DFT results

[Stillinger-Weber (force field)] Cd2Hg4S3Se3 (P3m1): incompressibility = 59 GPa
[DFT (PBEsol)] Au3Sb (Pm-3m): incompressibility = 133 GPa
[MACE-MPA-0 (machine-learned potential)] Ti5Ge3O (P6_3/mcm): incompressibility = 167 GPa
[DFT (PBEsol)] TiCoCuAl (F-43m): incompressibility = 173 GPa
[PET-OMat-S (machine-learned potential)] ScRh4In3 (Pmmm): incompressibility = 145 GPa
[r2SCAN meta-GGA] Cu4GeTe5 (R-3m): incompressibility = 73 GPa
[SevenNet-0 (machine-learned potential)] Hf3TiO2 (C2/m): incompressibility = 113 GPa
[PET-OMat-S (machine-learned potential)] PbTa5Ge6 (Cmmm): incompressibility = 120 GPa
[PET-OMat-S (machine-learned potential)] YRu2Hg3 (P6/mmm), at the lattice parameters of YRu2Zn3: incompressibility = 308 GPa
[SevenNet-l3i5 (machine-learned potential)] Zr4C2NO (P-1): incompressibility = 231 GPa
[DFT (PBEsol)] PbGe2Si5 (Pmm2): incompressibility = 73 GPa
[MACE-MPA-0 (machine-learned potential)] Sc3ZnO (Cmcm): incompressibility = 93 GPa
[PET-OMat-S (machine-learned potential)] ScPd2 (Fd-3m): incompressibility = 134 GPa
[DFT (PBEsol)] Hf5Zn (P4/mmm): incompressibility = 112 GPa
[PET-OMat-S (machine-learned potential)] LiTiSe2 (P-3m1), at 4 GPa: incompressibility = 66 GPa
[MACE-MPA-0 (machine-learned potential)] BiAsO4 (bismuth orthoarsenate) (I4_1/amd): incompressibility = 105 GPa
[DFT (PBEsol)] SrRu2S6 (P-31m): incompressibility = 100 GPa
[MACE-MPA-0 (machine-learned potential)] Fe6Co2MnNi (P4mm): incompressibility = 166 GPa
[SevenNet-0 (machine-learned potential)] BaBiAsO6 (P312): incompressibility = 78 GPa
[PET-OMat-S (machine-learned potential)] Nd2Cu2Cd (Immm): incompressibility = 60 GPa
[MACE-MPA-0 (machine-learned potential)] BaCa3Ni6Cu2 (R3m): incompressibility = 73 GPa
[EAM (force field)] Cu (copper) (Im-3m): incompressibility = 123 GPa; vs experimental value: Cu (fcc, Fm-3m): bulk modulus 137 GPa (298 K)
[DFT (PBEsol)] NaCl-type gallium monotelluride: incompressibility = 59 GPa; vs experimental value: GaTe (C2/m): bulk modulus 36.1 GPa (high-pressure diffraction)
[MACE-MPA-0 (machine-learned potential)] FeCo4Ga3 (R-3m): incompressibility = 189 GPa